DFT results

According to r²SCAN, CaLaO6Ti2 (R32, rhombohedral) has a volume per atom of 11.8 Å³/atom. According to r²SCAN, Ca6Y2O9 (P-31m) has a volume per atom of 14.5 Å³/atom. According to r²SCAN, MnO3V (R-3, rhombohedral) has a volume per atom of 10.4 Å³/atom. According to r²SCAN, Au2Mn2Ti (I4/mmm, tetragonal) has a volume per atom of 16.3 Å³/atom. According to r2SCAN+U, BiFeO3 (R3m, rhombohedral) has a volume per atom of 13.0 Å³/atom. In experiments on BiFeO3 (R3c), the volume is 12.47 Å³/atom (295 K, diffraction). At the PBE level, MnP-type AsV shows a volume per atom of 15.3 Å³/atom. According to r2SCAN+U, Ag3F14V2 (P3, trigonal) has a volume per atom of 15.9 Å³/atom. According to r2SCAN+U+rVV10, Br2HW (Cmcm, orthorhombic) has a volume per atom of 23.5 Å³/atom. According to r2SCAN+rVV10, UOCl3 (P42/mnm) has a volume per atom of 25.9 Å³/atom. At the r2SCAN+rVV10 level, SrBe2N2 (I4/mcm) shows a volume per atom of 11.7 Å³/atom. As measured, it has a volume of 11.93 Å³/atom (diffraction). According to r2SCAN+rVV10, I4LaSr (C2/c, monoclinic) has a volume per atom of 38.8 Å³/atom. Experimentally, it has a volume of 38.87 Å³/atom (diffraction). According to PBE, B2IrNb2 (P4/mnc, tetragonal) has a volume per atom of 12.1 Å³/atom. According to r²SCAN, EuNaO6Ti2 (Cm, monoclinic) has a volume per atom of 11.3 Å³/atom. According to r2SCAN0, AlCsF4 (P4/mmm, tetragonal) has a volume per atom of 14.7 Å³/atom. In the lab, AlCsF4 (P-62m) shows a volume of 16.12 Å³/atom (diffraction). At the PBE level, RhSnTb (P-62m, hexagonal) shows a volume per atom of 21.4 Å³/atom. According to r2SCAN+U, CsCoO3 (P63/mmc) has a volume per atom of 16.7 Å³/atom.